Compound & Space group & Case & Functional & Remark & Result & lab value \\
\hline
IrPt7Si8 & Pm, #6 & -3% biaxial strain in the (100) plane & MACE-MPA-0 (machine-learned potential) & - & volume 14.7 Å³/atom & - \\
GeSi3 & P2/m, #10 & +2.4% biaxial strain in the (001) plane & Tersoff (force field) & - & lowest optical phonon at the zone centre (negative if imaginary) 127.7 cm⁻¹ & - \\
NaLaTi2O6 & I-42m, #121 & - & GGA-PBE & doubtful & electron effective mass 0.75 m_e & - \\
Sn3N4 & P31c, #159 & - & PET-MAD-S 1.6 (machine-learned potential) & - & elastic constant C44 44.06 GPa & - \\
Zn2SSe & P3m1, #156 & - & GGA-PBE & - & lowest optical phonon at the zone centre (negative if imaginary) 44.12 cm⁻¹; mean electronic relative permittivity 6.567; long-wavelength refractive index (mean over directions) 2.563 & - \\
BaSrSb4O12 & P2/m & +0.75% uniaxial strain along [100] & GGA-PBEsol & - & volume 15.3 Å³/atom & - \\
SrHfNi4Si4 & C2/m, #12 & -1.5% biaxial strain in the (010) plane & MACE-MPA-0 (machine-learned potential) & - & energy relative to the unstrained cell 4.847 meV/atom; mean in-plane stress, positive in tension -3.556 GPa & - \\
ScAlO3 & R32 & - & MACE-MPA-0 (machine-learned potential) & - & bulk modulus 190 GPa & ScAlO3 (orthorhombic perovskite, Pnma): bulk modulus = 232 GPa (298 K) \\
Ti2TaVC4 & C2/m, #12 & - & PW91 & - & density of states within about 0.2 eV of the Fermi level 0.373 states/eV per atom & - \\
layered LiCoO2 & - & -1.5% biaxial strain in the (11-20) plane & GGA-PBEsol & without LO-TO splitting & highest zone-center phonon 599 cm-1 & unstrained LiCoO2 (rhombohedral layered, R-3m): highest zone-centre phonon = 595 cm⁻¹ (Raman spectroscopy) \\
B20 CoSi & P213 & +0.5% biaxial strain in the (001) plane & GFN1-xTB (tight binding) & - & energy relative to the unstrained cell 0.608 meV/atom; mean in-plane stress, positive in tension 1.676 GPa & - \\
BiSi2NbO8 & I-4m2, #119 & +0.75% uniaxial strain along [001] & GGA-PBEsol & - & electron effective mass 1.26 m_e & - \\
HfSi4C5 & P3m1, #156 & - & GFN1-xTB (tight binding) & - & volume 12.3 Å³/atom & - \\
LuZn3PAs2 & P-6m2 & -1% uniaxial strain along [0001] & rev-vdW-DF2 & doubtful & hole mass (harmonic mean over directions) 0.109 m_e & - \\
rock salt ZnTe & Fm-3m, #225 & - & GGA-PBEsol & - & density 7.117 g/cm³; mean distance to the nearest neighbour 2.824 Å; lattice constant a 5.647 Å; mean distance from the Zn site to its 6 nearest neighbours 2.824 Å & ZnTe (zincblende, F-43m): density = 5.65 g/cm³ (300 K) \\
Pt & Fm-3m & - & GGA-PBEsol & - & density of states within about 0.2 eV of the Fermi level 1.792 states/eV per atom; mean Fermi velocity 4.248 10⁵ m/s; shear modulus (Hill average) 68.45 GPa; Young's modulus (Hill average) 190.0 GPa; elastic constant C11 350.8 GPa; elastic constant C12 249.6 GPa & shear modulus = 61 GPa (polycrystal, 291 K, pure, cast), Young's modulus = 166 GPa (fcc), C11 = 347 GPa (cubic, single crystal, 298 K), C12 = 250.7 GPa (cubic, single crystal) \\
CSi3 & C2/m, #12 & - & GGA-PBEsol & - & density of states within about 0.2 eV of the Fermi level 0.128 states/eV per atom & - \\
α-Co2Si & - & - & GGA-PBEsol & - & lattice constant a 4.807 Å; lattice constant b 3.670 Å; lattice constant c 6.972 Å; density 7.880 g/cm³; mean distance to the nearest neighbour 2.280 Å & a = 4.918, b = 3.738, c = 7.109 Å (diffraction, on the paper's own axes), density = 7.28 g/cm³ (C37) \\
BaTiO3 & Amm2 & - & HSEsol & - & computed smallest direct gap 3.706 eV & BaTiO3 (tetragonal, P4mm): smallest direct gap = 3.13 eV (single crystal, 298 K, from k^2 extrapolation, optical absorption edge) \\
wurtzite SiGe & P63mc & - & r²SCAN & - & volume 21.3 Å³/atom & - \\
chalcopyrite ZnSnSb2 & - & -0.8% uniaxial strain along [001] & GGA-PBEsol & - & lowest optical phonon at the zone centre (negative if imaginary) 42.43 cm⁻¹ & - \\
wurtzite AlAs & P6_3mc, #186 & on the lattice of GaAs & GFN1-xTB (tight binding) & without LO-TO splitting & highest zone-center phonon 294 cm-1 & unstrained AlAs (zinc blende, F-43m): highest zone-centre phonon = 363 cm⁻¹ (Raman) \\
InGaSe2 & - & 2D form & PBE+D3(BJ) & - & computed smallest direct gap 1.760 eV & - \\
HfSnS4 & P-3m1 & +0.8% biaxial strain in the (0001) plane & PBE+D3(BJ) & - & volume 22.3 Å³/atom & - \\
CuInF2Cl2 & P4mm, #99 & - & PBE+D2 & - & density of states within about 0.2 eV of the Fermi level 0.230 states/eV per atom & - \\
Mn3Sb & Pm-3m & - & SevenNet-l3i5 (machine-learned potential) & - & volume 13.9 Å³/atom & - \\
sillimanite (Al2SiO5) & Pnma, #62 & +0.8% biaxial strain in the (100) plane & MACE-MPA-0 (machine-learned potential) & - & energy relative to the unstrained cell 1.284 meV/atom; mean in-plane stress, positive in tension 2.375 GPa & - \\
W3Se5S & - & 2D form, +0.5% biaxial strain in its plane & revPBE & doubtful & electron affinity 3.53 eV & - \\
PbFeO2 & P4/mmm, #123 & - & GGA-PBEsol & doubtful & formation energy -0.49 eV/atom & - \\
Si2GeSn & P-4m2 & - & HSE & - & computed band gap 0.79 eV & - \\
K3Cl2I & P-6m2, #187 & at 6 GPa & LDA & - & volume 26.4 Å³/atom & - \\
LaOBiS2 & - & 2D form, +3% biaxial strain in its plane & HSE06@PBE & - & ionization potential 5.76 eV & - \\